Computed values

* (010)-oriented orthorhombic Al$_2$AsGaP$_2$ surface (#44), film 11.7 angstroms in thickness: DFT-PBEsol mean distance to the nearest neighbour 2.363 Å, distance between the film's outermost nuclei 10.21 Å, shortest distance between two atoms 2.331 Å
* tetragonal CMoW (#119), Si replacing C (next to 2 Mo and 4 W), 1-in-10 replacement: DFT-PBEsol density of states within about 0.4 eV of the Fermi level 0.447 states/eV per atom
* (110)-oriented orthorhombic B$_2$Co$_3$Ni surface (#42), film 5.4 angstroms in thickness: SevenNet-0 (machine-learned potential) surface energy 2.2 J/m2
* orthorhombic Al$_2$GaN$_5$Sc$_2$ (#44): AM05 (remark: doubtful) hole mass (harmonic mean over directions) 0.990 m_e
* rhombohedral antimony(III) sulfide (#166), nanosheet, layer count 3: PBE+D3(BJ) ionization potential 5.5 eV
* rhombohedral Pt$_3$SSe$_5$ (#146), Bi replacing Se (site 2 of 3), Bi doping level: 5%: PBE+D3(BJ) density of states within about 0.4 eV of the Fermi level 0.253 states/eV per atom
* (11$\bar{2}$0)-oriented rhombohedral Li$_2$Si surface (#166), film 6.5 angstroms in thickness: DFT-r2SCAN work function 3.5 eV
* (11$\bar{2}$0)-oriented trigonal Al$_2$InSb$_3$ surface (#156), film 8.9 angstroms in thickness: PET-MAD-S 1.6 (machine-learned potential) surface energy 0.6 J/m2
* monoclinic In$_4$SSe$_2$Te (#6), nanosheet, layer count 2: PBEsol+D3(BJ) (remark: doubtful) electron affinity 4.6 eV
* 4H-Ge (P63/mmc), (0001) surface, 13.1 Å film, hydrogen-capped: HSEsol calculated band gap 0.9 eV
* Ti5Al (P-62m): MACE-MPA-0 (machine-learned potential) formation energy -0.2 eV/atom
* Lu4MgHgS8 (F-43m): HSEsol (remark: doubtful: it includes the strain energy of another functional's geometry) energy of mixing from Lu2HgS4 and Lu2MgS4 in the Fd-3m structure 0.404 meV/atom
* trigonal Pt$_3$S$_2$Se$_6$Sn (#156), As replacing Se (site 6 of 6), 1-in-24 replacement: PET-OMat-S (machine-learned potential) (remark: doubtful: it includes the strain energy of another functional's geometry) substitution energy 0.5 eV
* (10$\bar{1}$0)-oriented hexagonal close-packed zinc surface, film 6.9 angstroms in thickness: DFT-PBE work function 4.2 eV [experiment: Zn (P63/mmc): work function = 4.33 eV (polycrystal or average over low-index faces)]
* Cs2PdI2F4 (C2/m), (100) surface, 8.8 Å film: DFT-PBE calculated band gap 1.2 eV
* monoclinic CoIn$_2$Na$_3$O$_6$ (#12): DFT (LDA) volume 11 Å³/atom
* (001)-oriented C54 titanium disilicide surface (#70), film 10.6 angstroms in thickness: DFT-PBEsol mean distance to the nearest neighbour 2.509 Å, distance between the film's outermost nuclei 8.514 Å, shortest distance between two atoms 2.485 Å
* (11$\bar{2}$0)-oriented trigonal Hg$_2$SeTe surface (#156), film 11.2 angstroms in thickness: DFT-PBE electron affinity 4.5 eV
* monoclinic Hf$_2$O$_8$TiZr (#6), neutral Hf self-interstitial, 24-atom cell, chemical potentials of the pure elements: DFT-PBEsol (remark: doubtful: it includes the strain energy of another functional's geometry) formation energy 1.6 eV
* hexagonal N$_3$Nb$_2$Ta (#187), neutral vacant Ta site, supercell of 24 atoms: DFT-r2SCAN density of states within about 0.4 eV of the Fermi level 0.233 states/eV per atom
* monoclinic GeS$_4$Sn (#10): PET-MAD-S 1.6+D3(BJ) (machine-learned potential) lowest optical phonon at the zone centre (negative if imaginary) 89.50 cm⁻¹
* monoclinic Bi$_2$SbScTe$_6$ (#8): WC (remark: doubtful: differences from other cells or methods may come from unequal k-meshes, smearings or other settings) hole mass (harmonic mean over directions) 0.502 m_e
* defect chalcopyrite zinc gallium telluride, neutral Ga antisite on the Zn site, supercell of 35 atoms: DFT-PBE calculated widest gap near the Fermi level 0.824 eV, calculated gap between filled and empty levels 0.000 eV [experiment: undoped ZnGa2Te4 (defect chalcopyrite, I-4): band gap = 1.35 eV (298 K, structure uncertain)]
* Y2ScInN4 (I-4m2): MACE-MPA-0 (machine-learned potential) (remark: without LO-TO splitting) highest zone-center phonon 477 cm-1
* cubic gold (#225), neutral O interstitial defect, 27-atom cell, chemical potentials of the pure elements: revPBE+D3(BJ) (remark: doubtful: it includes the strain energy of another functional's geometry) formation energy 2.4 eV
* MnSb (P63/mmc), (11-20) surface, 6.0 Å film: DFT-PBE density of states within about 0.2 eV of the Fermi level 0.644 states/eV per atom, spin polarisation near the Fermi level 17.61 %, largest spin moment on one atom 3.660 μB
* PbFCl-type CaFBr (P4/nmm), neutral Br vacancy, 24-atom cell, from the pure elements: DFT (LDA) (remark: doubtful: it includes the strain energy of another functional's geometry) formation energy 4.6 eV
* (11$\bar{2}$0)-oriented hexagonal HfSe surface (#187), film 3.5 angstroms in thickness: DFT-PBEsol work function 4.2 eV
* (11$\bar{2}$0)-oriented rhombohedral MgSe$_2$Zn surface (#160), film 8.3 angstroms in thickness: DFT-r2SCAN calculated smallest direct gap 2.848 eV
* Ag (Fm-3m): PBE+D3(BJ) volume 17 Å³/atom [experiment: volume = 17.05 Å³/atom (293 K, diffraction)]
* C15 Ir$_2$Sc, Pt replacing Ir, Pt doping level: 6.25%: DFT-PBE lattice constant a 7.410 Å, mean distance from the doped site to its 6 nearest neighbours 2.644 Å, change in volume per atom 0.240 %
* half-Heusler lithium zinc arsenide (#216): DFT (LDA) birefringence (extraordinary less ordinary index) 0.000